1. BaPbTi2O6 (space group I4mm, #107): optB86b-vdW (remark: doubtful) effective mass of electrons 0.88 mₑ
2. CoSe (space group P63/mmc, #194): PBE lowest optical phonon frequency at Γ (imaginary shown as negative) 94.32 cm⁻¹
3. SnBiSbSe4, nanosheet: PBEsol (remark: doubtful) electron affinity (EA) 4.98 eV
4. NaAgSe (space group P4/nmm), +1.5% biaxial strain in the (001) plane, other dimensions held: LDA strain energy 2.518 meV atom⁻¹, mean in-plane stress (negative in compression) 1.422 GPa
5. Ca2SnPI3 (space group P4/mmm, #123): MS2 formation energy from the elements -1.11 eV per atom
6. half-Heusler NiMnSb: LDA density of electronic states g(E) within roughly 0.2 eV on either side of the Fermi level 0.295 states/eV per atom, mean Fermi speed 6.936 10⁵ m/s, DOS spin polarization near EF 57.66 %, largest atomic spin magnetic moment 3.392 Bohr magnetons; vs experiment: ordered moment = 3.85 μB (for Mn, XMCD sum rules)
7. InAl2N3 (space group P3m1): MACE-MPA-0 (machine-learned potential) V/N 12.2 Å^3/atom
8. Zr2TaCo3 (space group Cm, #8): r2SCAN (remark: doubtful: it includes the strain energy of another functional's geometry) formation energy from the elements -0.05 eV per atom
9. Al2PAs (space group P-4m2, #115), cell parameters taken from Ga2PAs: MACE-MPA-0 (machine-learned potential) polycrystalline shear modulus in the Voigt-Reuss-Hill approximation 41.16 GPa, isotropic Young's modulus in the Voigt–Reuss–Hill (VRH) scheme 106.7 GPa, elastic stiffness constant C11 151.5 GPa, elastic stiffness constant C12 40.81 GPa, elastic stiffness constant C13 69.44 GPa, elastic stiffness constant C33 125.3 GPa
10. Al2Ga2P2AsSb (space group Cm, #8), biaxially strained by -0.5% in the (100) plane: HSE06@PBE calculated minimum direct band gap 1.277 eV
11. Ge2O3H2 (space group R-3, #148), under +1.5% shear between [11-20] and [1-100]: rev-vdW-DF2 effective mass of electrons 1.05 mₑ
12. LaIr5 (space group P6/mmm): PBEsol density of electronic states g(E) within roughly 0.2 eV on either side of the Fermi level 1.307 states/eV per atom
13. PtCoB2 (space group Pmn21, #31): SevenNet-l3i5 (machine-learned potential) polycrystalline shear modulus in the Voigt-Reuss-Hill approximation 68.50 GPa, isotropic Young's modulus in the Voigt–Reuss–Hill (VRH) scheme 189.2 GPa
14. PbZrO3 (space group Amm2, #38), biaxially strained by -1.6% in the (001) plane: CHGNet 0.3.0+D3(BJ) (machine-learned potential) V/N 14.8 Å^3/atom; vs experiment: unstrained PbZrO3 (Amm2): volume = 14.36 Å³/atom (diffraction)
15. hexagonal La2O3 (space group P-3m1), +0.8% biaxial strain in the (0001) plane: PBEsol V/N 16.0 Å^3/atom; vs experiment: unstrained La2O3 (Ia-3): volume = 18.62 Å³/atom (diffraction)
16. Lu2FeGa8 (space group P4/mmm, #123): PW91 formation energy from the elements -0.41 eV per atom
17. Al3P2As (space group Imm2, #44): GFN1-xTB (tight binding) (remark: without LO-TO splitting) maximum zone-center phonon frequency (no LO-TO splitting) 402 cm⁻¹
18. ZrNBr (space group Pmmn), +1.6% biaxial strain in the (001) plane: MACE-MPA-0+D3(BJ) (machine-learned potential) strain energy 5.507 meV atom⁻¹, mean in-plane stress (negative in compression) 2.583 GPa
19. Al3AsSb2 (space group P3m1, #156): PBE V/N 28.0 Å^3/atom
20. B1 KCl: PBE+D3 V/N 32.4 Å^3/atom; vs experiment: volume = 31.08 Å³/atom (298 K, diffraction)
21. Pb2HfSnO6 (space group Fm-3m): SevenNet-l3i5 (machine-learned potential) formation energy from the elements -1.97 eV per atom
22. YPb2TaO6 (space group Amm2, #38), under uniaxial strain of +4.5% in the [010] direction: PBE maximum distance from Y to its first-shell neighbors 2.412 angstrom, average transverse strain -0.887 %
23. In2GaSb2Bi (space group Imm2): PBEsol maximum distance from Ga to its first-shell neighbors 2.752 angstrom
24. MgC2 (space group I4/mmm, #139): PBE (remark: without LO-TO splitting) maximum zone-center phonon frequency (no LO-TO splitting) 1891 cm⁻¹